DFT results

Crystal; Space group; measured; Functional; Average volume per atom [Å³/atom]
hexagonal diiron phosphide; -; volume = 11.46 Å³/atom (diffraction); r2SCAN meta-GGA; 10.9
rhodium metal; -; volume = 13.75 Å³/atom (diffraction); HSE06 hybrid DFT; 13.5
lacunar spinel V4GaSe8; F-43m, #216; volume = 20.02 Å³/atom (diffraction); r2SCAN0; 21.7
CsSbSe2; P21/c, #14; volume = 35.65 Å³/atom (diffraction); RPBE; 43.8